Computed values

When GeO4Sn (100) (space group #65) (9.7 Å film) is calculated with DFT-HSE06, the electron affinity χ is 6.85 eV.

When a sheet of AlOCl (space group Pmmn) (3 layers) is calculated with DFT (LDA), the electron affinity χ is 2.06 eV.

We ran PBE0@PBE on zinc-blende tin carbide (110) (space group #216) (5.3 Å film, hydrogen-capped) and found that its electron affinity χ is 1.76 eV.

When a sheet of platinum(IV) sulfide (PtS2) (space group #164) (2 layers) is calculated with DFT-HSE06, the electron affinity χ is 4.59 eV.

When PtSiTi (110) (space group #216) (10.4 Å film) is calculated with optB88-vdW, the electron affinity χ is 3.89 eV.

When a (100) slab of magnesium metasilicate (MgSiO3) (space group #12) (18.5 Å film) is calculated with HSE06@PBE, the electron affinity χ is 2.67 eV.

We ran PW91 on a (010) slab of bismuth sulfide iodide (BiSI) (space group #62) (6.2 Å film) and found that its electron affinity χ is 4.06 eV. In experiments on BiSI (Pnma), the electron affinity is 4.3 eV (film, nanostructure, UPS ionisation energy minus optical gap).

When CsLuS2 (11-20) (space group #166) (8.1 Å film) is calculated with DFT-r2SCAN, the electron affinity χ is 1.54 eV.

We ran HSE06@PBE on a sheet of CdI2-type tin(IV) selenide (1 layer) and found that its electron affinity χ is 5.04 eV. Experiment gives SnSe2 (P-3m1) an electron affinity of 5.18 eV (n-type).

We ran vdW-DF-cx on the (11-20) surface of LiAlS2 (space group R3m) (5.6 Å film) and found that its electron affinity χ is 4.12 eV.

We ran r²SCAN+D3(BJ) on a sheet of Br6PbZr (space group #149) (1 layer) and found that its electron affinity χ is 4.20 eV.

We ran DFT-PBE on β-silicon nitride (0001) (space group #176) (5.9 Å film) and found that its electron affinity χ is 3.88 eV. Measurements on Si3N4 (amorphous) find an electron affinity of 2.1 eV.